tetragonal Ba2Pt4NiGe3 (P-4m2, #115), neutral Pt-site vacancy (V_{Pt}) (site 2 of 3), 30-atom simulation cell by vdW-DF3-opt2 → electronic density of states near the Fermi level (within about 0.4 eV) 0.764 states/eV per atom
KZnP (P63/mmc) by PBEsol+D3(BJ) → average volume per atom 22.7 Å3/atom [expt.: volume 24.48 Å³/atom (diffraction)]
hexagonal ordered Cr2In0.5Al0.5C (P-6m2, #187) by MACE-MPA-0 (machine-learned potential) → lowest Γ-point phonon frequency excluding acoustic modes (imaginary reported as negative) 68.52 cm⁻¹
Nb2MoGe6 (C222) by DFT (LDA) → electronic density of states near the Fermi level (within about 0.2 eV) 0.345 states/eV per atom
Sc3AuAl2 (P4/mmm), (110) surface, 7.2 Å film by PET-OMat-S (machine-learned potential) → γ_surf 1.20 J/m²
monoclinic MgInSiN3 (Cc, #9) by DFT (PBEsol) → direction-averaged hole mass mh (harmonic mean) 1.142 mₑ, shear modulus (VRH average) 83.46 GPa, Young's modulus (Voigt–Reuss–Hill average) 213.7 GPa, highest Gamma-point phonon wavenumber of the calculated cell 864.2 cm⁻¹, VRH Poisson's ratio 0.280, vL (polycrystal) 7.549 km s⁻¹
hexagonal SrPdIn (P-6m2, #187) by BEEF-vdW → electronic density of states near the Fermi level (within about 0.4 eV) 0.631 states/eV per atom
rhombohedral ordered Mg0.2Hg0.6Zn0.2Te(11-20) surface (R3m, #160), 4.5 Å slab by hybrid DFT (HSE06) → E_vac − E_VBM 5.69 eV
rhombohedral ordered CsRb0.5KLi0.5Bi (R3m, #160) by DFT (r2SCAN) → compression modulus 11 GPa
orthorhombic CuSbS(010) surface (Pnma, #62), 5.9 Å slab by SOGGA → theoretical minimum direct energy gap 0.534 eV
triclinic Pd8Cd3Ga (P1, #1) by PET-OMat-S (machine-learned potential) → shear modulus (VRH average) 31.53 GPa, Young's modulus (Voigt–Reuss–Hill average) 87.21 GPa, highest Gamma-point phonon wavenumber of the calculated cell 194.4 cm⁻¹, energy of mixing ΔE_mix (reference states: Pd2Cd and Pd2Ga, both in space group C2/m) 1.467 meV/atom, VRH Poisson's ratio 0.383, vL (polycrystal) 3.960 km s⁻¹
ZrRuNiIn (F-43m), (110) surface, 6.7 Å film by hybrid DFT (HSE06) (remark: doubtful: it includes the strain energy of another functional's geometry) → γ_surf 1.67 J/m²
tetragonal RuAl2 (I4/mmm, #139), vanadium-for-Al substitution, 1-in-18 replacement by PET-OMat-S (machine-learned potential) → energy of substitution 1.46 eV
FeCo5, (010)-oriented film, thickness ≈ 10 Å, Ni substituted for the outermost Co by DFT (PBEsol) → electronic density of states near the Fermi level (within about 0.2 eV) 1.006 states/eV per atom, DOS spin polarization near EF -62.25 %, largest single-site spin moment (m_max) 2.644 μB
triclinic TiCuAl2 (P1, #1), neutral Al-site vacancy (V_{Al}) (next to 9 Al and 3 Cu), 36-atom cell, chemical potentials of the pure elements by DFT (PBEsol) → energy of formation 1.43 eV
tetragonal CaCoB (P4/nmm, #129) by SevenNet-0 (machine-learned potential) → average volume per atom 17.5 Å3/atom